Calculations on Ta₂VO₆ (P3̄1m) with r²SCAN+U (remark: Some of its fitted couplings may be false, so none of these values can be relied on) yield a Neel temperature of 9.9 K, a mean field temperature of 14 K, a Curie Weiss temperature of -6.5 K, a magnon bandwidth of 2.8 meV, a fastest magnon speed of 1.2 km/s and a slowest magnon speed of 0.79 km/s. As measured, Ta2VO6 (P42/mnm) has a Néel temperature of 21 K (give or take 1).
With r2SCAN meta-GGA, we obtain for Zr₅TiRu₄ (P4/mmm) a volume of 17.9 Å³/atom.